A neutral hafnium vacancy defect (Vac_Hf) (16-fold site) in Hf₃Pd₂Al₇ (space group No. 12) (36-atom supercell, referenced to the pure elements) was studied in PET-OMAD-S (machine-learned potential), where its defect formation energy equals 3.05 eV.

VGe₃O₈ (space group No. 71) was studied in r2SCAN meta-GGA, where its volume equals 9.5 Å³ per atom.

Within r2SCAN+D3(BJ)-ATM, Ag4TeO4S (space group P213) is found to have an energy of formation of -0.77 eV per atom.

ordered Hg₀.₂₅Zn₀.₇₅S₀.₇₅Te₀.₁₂₅Se₀.₁₂₅ (space group No. 6) was studied in r2SCAN meta-GGA, where its calculated band gap equals 0.00 eV.

MoRu₂Ni₂ (space group No. 42) was studied in DFT (PBEsol), where its calculated band gap equals 0.00 eV.

Within DFT (PBEsol), a neutral N-on-C antisite in Ti2Nb3CN4 (space group P-6m2) (40-atom cell, from the pure elements) is found to have a defect formation energy of -2.68 eV.

The (100) surface of Cu2SnS3 (space group Cmc21) (5.7 Å film) was studied in r2SCAN meta-GGA, where its ionization potential equals 5.51 eV. Experimentally, Cu2SnS3 (Cc) has an ionisation energy of 5.18 eV (powder, photoemission yield spectroscopy).

Within r2SCAN+D3(BJ), I substituting for S (next to 3 Mo) in TaMoS4 (space group P-6m2) (1 in 16) is found to have a substitution energy of 1.30 eV.